DFT results

formula	symmetry	case	method	result	observed
tetragonal Lu-Fe-Cd compound Lu₄FeCd₃	P4/mmm, no. 123	-	GGA-PBEsol	elastic stiffness constant C33 92.06 GPa; elastic stiffness constant C44 51.35 GPa; Poisson's ratio (Hill) 0.303; longitudinal acoustic velocity (polycrystalline average) 3.389 km/s; transverse wave speed cT in a polycrystalline solid 1.800 km/s; θD from the mean sound velocity 215.2 K	-
tetragonal V-W compound VW₇	P4/mmm, no. 123	-	HSE	elastic stiffness constant C33 568.2 GPa; elastic stiffness constant C44 132.5 GPa; Poisson's ratio (Hill) 0.293; longitudinal acoustic velocity (polycrystalline average) 5.375 km/s; transverse wave speed cT in a polycrystalline solid 2.910 km/s; θD from the mean sound velocity 387.9 K	-
Sc4CoCu2Ga	R-3m	-	GGA-PBEsol	elastic stiffness constant C33 190.6 GPa; elastic stiffness constant C44 45.05 GPa; Poisson's ratio (Hill) 0.306; longitudinal acoustic velocity (polycrystalline average) 5.449 km/s; transverse wave speed cT in a polycrystalline solid 2.882 km/s; θD from the mean sound velocity 377.4 K	-
tetragonal As₄Nb₂Si₄TaW	I4mm, no. 107	lattice fixed to that of TaWNb₂Si₄P₄	GGA-PBEsol	elastic stiffness constant C33 452.8 GPa; elastic stiffness constant C44 131.0 GPa; Poisson's ratio (Hill) 0.254; longitudinal acoustic velocity (polycrystalline average) 6.763 km/s; transverse wave speed cT in a polycrystalline solid 3.885 km/s; θD from the mean sound velocity 525.4 K	-
tetragonal Fe₂NiPtSn₄Ta₄	I4̄, no. 82	-	HSE	elastic stiffness constant C33 319.9 GPa; elastic stiffness constant C44 84.18 GPa; Poisson's ratio (Hill) 0.291; longitudinal acoustic velocity (polycrystalline average) 5.007 km/s; transverse wave speed cT in a polycrystalline solid 2.717 km/s; θD from the mean sound velocity 344.6 K	-
BeCd4Te5	I-4	-	r²SCAN	elastic stiffness constant C33 59.73 GPa; elastic stiffness constant C44 24.22 GPa; Poisson's ratio (Hill) 0.321; longitudinal acoustic velocity (polycrystalline average) 3.458 km/s; transverse wave speed cT in a polycrystalline solid 1.776 km/s; θD from the mean sound velocity 186.1 K	-
KNa2AgO2	I4/mmm	-	GGA-PBEsol	elastic stiffness constant C33 81.87 GPa; elastic stiffness constant C44 5.31 GPa; Poisson's ratio (Hill) 0.347	-
tetragonal Hf-Pt-In compound HfPtIn₅	P4/mmm, no. 123	-	vdW-DF-C09	elastic stiffness constant C33 132.0 GPa; elastic stiffness constant C44 20.63 GPa; Poisson's ratio (Hill) 0.377; longitudinal acoustic velocity (polycrystalline average) 3.457 km/s; transverse wave speed cT in a polycrystalline solid 1.536 km/s; θD from the mean sound velocity 184.1 K	-
RaNiCl6	R-3m	on the lattice of RaPdCl6	r²SCAN	elastic stiffness constant C33 62.13 GPa; elastic stiffness constant C44 8.77 GPa; Poisson's ratio (Hill) 0.316; longitudinal acoustic velocity (polycrystalline average) 2.735 km/s; transverse wave speed cT in a polycrystalline solid 1.418 km/s; θD from the mean sound velocity 158.6 K	-
rhombohedral Sc-Zn compound Sc₆Zn₇	R3̄m, no. 166	-	r²SCAN	elastic stiffness constant C33 120.0 GPa; elastic stiffness constant C44 37.05 GPa; Poisson's ratio (Hill) 0.303; longitudinal acoustic velocity (polycrystalline average) 4.957 km/s; transverse wave speed cT in a polycrystalline solid 2.634 km/s; θD from the mean sound velocity 333.7 K	-
hexagonal CsAcSe₂ (cesium actinium selenide)	P6₃/mmc, no. 194	-	GGA-PBEsol	elastic stiffness constant C33 50.52 GPa; elastic stiffness constant C44 16.70 GPa; Poisson's ratio (Hill) 0.274; longitudinal acoustic velocity (polycrystalline average) 3.067 km/s; transverse wave speed cT in a polycrystalline solid 1.711 km/s; θD from the mean sound velocity 169.8 K	-
tetragonal Ta-Pt compound TaPt₃	I4/mmm, no. 139	-	GGA-PBEsol	elastic stiffness constant C33 398.4 GPa; elastic stiffness constant C44 143.8 GPa; Poisson's ratio (Hill) 0.318; longitudinal acoustic velocity (polycrystalline average) 4.670 km/s; transverse wave speed cT in a polycrystalline solid 2.413 km/s; θD from the mean sound velocity 323.2 K	-
PbTa2O6	P4/mmm	-	GGA-PBEsol	elastic stiffness constant C33 402.0 GPa; elastic stiffness constant C44 57.75 GPa; Poisson's ratio (Hill) 0.312; longitudinal acoustic velocity (polycrystalline average) 6.185 km/s; transverse wave speed cT in a polycrystalline solid 3.236 km/s; θD from the mean sound velocity 448.9 K	-
Ni12AlP3	P4/mmm	-	r²SCAN	elastic stiffness constant C33 315.1 GPa; elastic stiffness constant C44 102.8 GPa; Poisson's ratio (Hill) 0.321; longitudinal acoustic velocity (polycrystalline average) 6.449 km/s; transverse wave speed cT in a polycrystalline solid 3.311 km/s; θD from the mean sound velocity 504.6 K	-
tetragonal Cd₄SSeTe₂	P4̄m2, no. 115	-	GGA-PBEsol	elastic stiffness constant C33 58.01 GPa; elastic stiffness constant C44 19.62 GPa; Poisson's ratio (Hill) 0.361; longitudinal acoustic velocity (polycrystalline average) 3.466 km/s; transverse wave speed cT in a polycrystalline solid 1.616 km/s; θD from the mean sound velocity 173.9 K	-
tetragonal BaMoO₄ (barium molybdenum oxide)	I4₁/amd, no. 141	-	r²SCAN	elastic stiffness constant C33 139.4 GPa; elastic stiffness constant C44 14.92 GPa; Poisson's ratio (Hill) 0.395; longitudinal acoustic velocity (polycrystalline average) 4.147 km/s; transverse wave speed cT in a polycrystalline solid 1.725 km/s; θD from the mean sound velocity 217.3 K	BaMoO4 (I41/a): Debye temperature = 295 K (calorimetric, relaxation calorimetry at very low temperatures)